Simulation summary

[r2SCAN+D3(BJ)] 1T-TaTe2 in P-3m1: ρ_calc = 8.891 g/cm^3, average nearest-neighbor distance = 2.788 Å, unit cell dimension a = 3.696 Å, unit-cell parameter c = 6.884 Å, average nearest-neighbor distance at the 3-coordinate Te site = 2.788 Å; vs measured: TaTe2 (P-3m1): a = 3.7 Å (film, 1 layer, RHEED at room temperature); TaTe2 (phase not stated): density 9.4 g/cm³ (monoclinic)
[DFT-PBEsol] intermetallic Co4Ni in Immm, orthorhombic: net spin moment = 1.42 μB/atom
[DFT-PBEsol] LuInO3 in Imma: Voigt–Reuss–Hill shear modulus = 46.09 GPa, Young's modulus (Voigt–Reuss–Hill average) = 125.7 GPa, Poisson's ratio (Hill) = 0.363, longitudinal sound velocity vl (polycrystalline) = 5.010 km s⁻¹, transverse elastic wave velocity in the polycrystal = 2.320 km s⁻¹
[MACE-MPA-0 (machine-learned potential)] AgInTe2O8 in C2/m, monoclinic: V/N = 17.3 Å3/atom
[DFT-PBEsol] Ga2SSe2 in Imm2, orthorhombic, ε_biax = -1% in the (001) plane: E(ε) − E(0) = 1.362 meV per atom, mean in-plane normal stress in the tension-positive convention = -0.810 GPa
[PET-OMAD-S (machine-learned potential)] yttrium indium aluminum nitride Y2In2AlN5 in R-3m, rhombohedral: E_f = -0.86 eV/atom
[DFT-PBEsol] indium rhodium nickel carbide InRh2NiC in P4/mmm, tetragonal, fixed MgRh2NiC cell: N(E) within ~0.2 eV of EF = 0.700 states/eV per atom, max. atomic spin moment ms = 0.000 μB
[DFT-PBEsol] Sr4As2N in I4/mmm: E_f = -0.94 eV/atom
[rMS-RPBEl] niobium aluminum carbide Nb2AlC in R-3m, rhombohedral, (0001) plane strained biaxially by +3%, remaining dimensions unchanged: N(E) within ~0.2 eV of EF = 0.537 states/eV per atom, average Fermi velocity = 4.223 10⁵ m/s
[SevenNet-0 (machine-learned potential)] LuInO2F2 in Pc: Voigt–Reuss–Hill shear modulus = 46.01 GPa, Young's modulus (Voigt–Reuss–Hill average) = 122.4 GPa, highest Γ-point phonon frequency of the simulation cell = 594.9 cm^-1, Poisson's ratio (Hill) = 0.330, longitudinal sound velocity vl (polycrystalline) = 4.935 km s⁻¹, transverse elastic wave velocity in the polycrystal = 2.486 km s⁻¹
[DFT-PBEsol] Sc3PS2 in Immm: compression modulus = 106 GPa
[DFT (r2SCAN)] CuAu-ordered copper aluminium disulphide: static relative permittivity = 8.0; vs measured: CuAlS2 (I-42d): static permittivity 7
[DFT-PBEsol] magnesium platinum gold antimonide Mg4Pt3AuSb4 in P-43m, cubic: V/N = 21.0 Å3/atom
[PET-MAD-S 1.6 (machine-learned potential)] Cs2SrI3Cl in Immm, orthorhombic: Voigt–Reuss–Hill shear modulus = 5.61 GPa, Young's modulus (Voigt–Reuss–Hill average) = 14.53 GPa, Poisson's ratio (Hill) = 0.296, longitudinal sound velocity vl (polycrystalline) = 2.317 km s⁻¹, transverse elastic wave velocity in the polycrystal = 1.248 km s⁻¹, θD^el = 112.0 K
[DFT-PBEsol] CaCuAl in P-6m2: lowest ω_opt(Γ) (< 0 if imaginary) = 141.5 cm^-1
[HISS] Si6GeCSn4 in C2, monoclinic, ε_biax = +2.4% in the (001) plane (remark: doubtful): calculated smallest valence-to-conduction band gap at the same k-point = 0.354 eV
[mBEEF] intermetallic RuAl5 in Pmmm, orthorhombic: V/N = 14.8 Å3/atom
[DFT (r2SCAN)] intermetallic LaPd2In in R-3m, rhombohedral: ρ_calc = 8.673 g/cm^3, average nearest-neighbor distance = 2.829 Å, unit cell dimension a = 4.667 Å, unit-cell parameter c = 14.21 Å, average nearest-neighbor distance at the 6-coordinate In site = 2.769 Å
[DFT-PBEsol] barium strontium oxide BaSr2O3 in Cmcm, orthorhombic: transverse elastic wave velocity in the polycrystal = 2.653 km s⁻¹, θD^el = 338.7 K
[BEEF-vdW] CsSrCl3 in P4/mbm: V/N = 37.7 Å3/atom
[DFT (r2SCAN)] vanadium gold copper carbide V4AuCuC2 in P-6m2, hexagonal: unit cell dimension a = 2.901 Å, unit-cell parameter c = 13.00 Å, ρ_calc = 8.555 g/cm^3, average nearest-neighbor distance = 2.182 Å
[DFT (r2SCAN)] intermetallic Sc3Ru2Pt in Cmmm, orthorhombic, fixed Sc3Ru2Ni cell: calculated bandgap energy = 0.00 eV
[DFT-PBEsol] PbTi2SnO6 in R3m: V/N = 12.4 Å3/atom
[r2SCAN+rVV10+SOC] ZrHf2Se4Te2 in P3m1, trigonal: N(E) within ~0.2 eV of EF = 0.164 states/eV per atom
[PET-MAD-S 1.6 (machine-learned potential)] intermetallic Ti3Mo5 in P4mm, tetragonal: E_f = -0.09 eV/atom
[DFT (r2SCAN)] intermetallic Ta2Ni2Sn in Cmmm, orthorhombic (remark: without LO-TO splitting): highest-frequency Γ mode without LO–TO splitting = 301 cm^-1
[DFT (r2SCAN)] intermetallic Zr4InAl in P-6m2, hexagonal: ρ_calc = 6.524 g/cm^3, average nearest-neighbor distance = 2.884 Å, unit cell dimension a = 4.983 Å, unit-cell parameter c = 5.997 Å, average distance from the Zr site to the atoms in its nearest-neighbour shell = 3.161 Å
[DFT (r2SCAN)] FePTe in P21/c: V/N = 16.6 Å3/atom
[rVV10] Ta6TeS3 in Amm2, orthorhombic (remark: doubtful): energy relative to the composition-weighted average of Ta3Te2 and Ta3S2 in their I4/mmm forms = -5.273 meV per atom
[DFT-PBEsol] MgIn2GeN4 in I-42m, tetragonal, (100) plane strained biaxially by -1.5%, remaining dimensions unchanged: E(ε) − E(0) = 6.142 meV per atom, mean in-plane normal stress in the tension-positive convention = -4.991 GPa
[DFT (r2SCAN)] IrAsTe in Pca21: unit cell dimension a = 6.204 Å, unit-cell parameter b = 6.215 Å, unit-cell parameter c = 6.205 Å, ρ_calc = 10.96 g/cm^3, average nearest-neighbor distance = 2.538 Å; vs measured: IrAsTe (pyrite-type derivative): density 11.19 g/cm³ (298 K, X-ray density)
[vdW-DF2] 2H-carborundum in P63mc, hexagonal, under uniaxial strain of -4.5% in the [0001] direction: E(ε) − E(0) = 36.43 meV per atom, longitudinal stress in uniaxial tension (+) or compression (−) = -23.77 GPa